Calculated properties

We ran r2SCAN on Cu2ScCaSi2 [P-3m1] and found that its ρ_calc is 4.219 g/cc, its mean NN distance is 2.582 Å, its a-axis length is 4.138 Å, its lattice parameter c is 7.121 Å and its average nearest-neighbor distance at the 10-coordinate Si site is 2.800 Å. When delafossite InAgO2 [R-3m] (+1.2% strain applied along the [1-100] axis) is calculated with HSEsol, the calculated bandgap is 1.6 eV. Experimentally, InAgO2 (R-3m) has an optical gap of 2.1 eV (from a Tauc plot, at an unstated temperature, by diffuse reflectance, on a powder).